hexagonal Cs3AgTe (#176), -0.5% [0001] uniaxial strain; SevenNet-0 (machine-learned potential); atomic volume 50 Å3/atom
trigonal Zn2Hg2SeTe3 (#156), (10-10) in-plane biaxial strain of -0.8%; PET-MAD-S 1.6 (machine-learned potential); lowest ω_opt(Γ) (< 0 if imaginary) 22.29 cm^-1
T-YNbO4; r2SCAN meta-GGA; lowest ω_opt(Γ) (< 0 if imaginary) 109.7 cm^-1; average ε_∞ 4.421; isotropically averaged refractive index n(λ → ∞) 2.103; double refraction (n_e − n_o) -0.065
rhombohedral ScAgSeTe (#166); r2SCAN meta-GGA; lowest ω_opt(Γ) (< 0 if imaginary) 54.85 cm^-1; average ε_∞ 11.26; isotropically averaged refractive index n(λ → ∞) 3.355
chalcopyrite CuGaSe2, -1.6% [100] uniaxial strain; HSE06 hybrid DFT; computed VBM–CBM gap 1.4 eV; vs experimental value: unstrained CuGaSe2 (I-42d): band gap 1.68 eV (bulk)
tetragonal TiAu3In2 (#123); DFT (PBEsol); E_form -0.2 eV per atom
tetragonal Ca4AsBiO (#107); DFT (PBEsol); lowest ω_opt(Γ) (< 0 if imaginary) 73.67 cm^-1
HfZrN2 (Pmma); DFT-LDA; average DOS within approximately ±0.2 eV of the Fermi level 0.272 states/eV per atom
L12 TaRh3, +1.2% [001] uniaxial strain; DFT (PBEsol); atomic volume 14 Å3/atom; vs experimental value: unstrained TaRh3 (Pm-3m): volume 14.38 Å³/atom (diffraction)
Nb4InC2O (P-6m2); rSCAN; average DOS within approximately ±0.2 eV of the Fermi level 0.372 states/eV per atom
rhombohedral VFeF6 (#148), (0001) in-plane biaxial strain of -2%; r2SCAN meta-GGA; magnetization M 0.4 Bohr magnetons per atom
orthorhombic La4Se3O4 (#38), (010) plane strained biaxially by -2.4%, remaining dimensions unchanged; HISS; computed VBM–CBM gap 2.2 eV; vs experimental value: unstrained La4Se3O4 (Amm2): optical gap 1.9 eV (roughly, at an unstated temperature, by diffuse reflectance)
La2Rh (Pnnm); BEEF-vdW; average DOS within approximately ±0.4 eV of the Fermi level 1.118 states/eV per atom
monoclinic CoPO4 (#12); PET-OMAD-S+D3(BJ) (machine-learned potential); Γ-point frequency of the computational cell's topmost phonon branch 790.3 cm^-1
tetragonal Y2AuO2 (#139); optB88-vdW; average DOS within approximately ±0.2 eV of the Fermi level 0.201 states/eV per atom
Pb2Sn2Se2TeS (Cm), +0.8% uniaxial strain along [010]; r2SCAN0; computed lowest direct band-gap energy E_dir 1.460 eV; strain-induced change in total energy 0.317 meV/atom; uniaxial stress σ (positive in tension) 0.397 GPa
orthorhombic Ge2Sn5Si (#35), (001) in-plane biaxial strain of -3%; DFT-LDA; average DOS within approximately ±0.2 eV of the Fermi level 0.120 states/eV per atom
triclinic Mg2Cd2SeS3 (#1); r2SCAN meta-GGA (remark: without LO-TO splitting); ω_max(Γ) 356 cm^-1
WInO4 (P21/c), -1.2% uniaxial strain along [100]; SevenNet-0 (machine-learned potential); atomic volume 13 Å3/atom
HgZn2S2Se (Imm2); Stillinger-Weber (force field); atomic volume 23 Å3/atom
orthorhombic Ga3NP2 (#21), lattice fixed to that of Al3NP2; TM; computed VBM–CBM gap 0.2 eV
trigonal RbInSbH (#156); r2SCAN+D3(BJ); hole effective mass (harmonic mean over directions) 0.160 mₑ
Cd7HgTe8 (P3m1); HSE06 hybrid DFT; computed lowest direct band-gap energy E_dir 1.143 eV
tetragonal TiAu4 (#87), -0.75% [100] uniaxial strain; r2SCAN-L; average DOS within approximately ±0.2 eV of the Fermi level 0.725 states/eV per atom; strain-induced change in total energy 0.215 meV/atom; uniaxial stress σ (positive in tension) -0.535 GPa
Pb4CdSTe4 (R-3m), +1.6% biaxial strain in the (0001) plane, other dimensions held; PET-OMAD-S (machine-learned potential); lowest ω_opt(Γ) (< 0 if imaginary) 26.93 cm^-1
triclinic Tl4H4Te3Se (#1); rVV10 (remark: doubtful: it relaxed to a cell whose proportions differ from the given one's by over 8%); E_form 0.0 eV per atom
cubic MgSc2In (#225); PET-OMAD-S (machine-learned potential); E_form -0.3 eV per atom
montroydite (HgO) (#62), (001) in-plane biaxial strain of +1%; G0W0+BSE; E_B of the lowest-lying direct exciton 0.563 eV
cubic Na4AuCl3 (#221); r2SCAN meta-GGA; mean phonon thermal conductivity κ_ph at a temperature of 300 K 1.887 W/(m·K); directionally averaged lattice thermal conductivity at room temperature without isotope scattering 1.890 W/(m·K)
Na3AlAsP (C2/m); r2SCAN+D3(BJ)-ATM; average electron effective mass 0.48 mₑ
HgGaBr (P3m1); r2SCAN+rVV10; atomic volume 29 Å3/atom
monoclinic Ca2FeN2 (#12); r2SCAN meta-GGA (remark: not the ground state); atomic volume 15 Å3/atom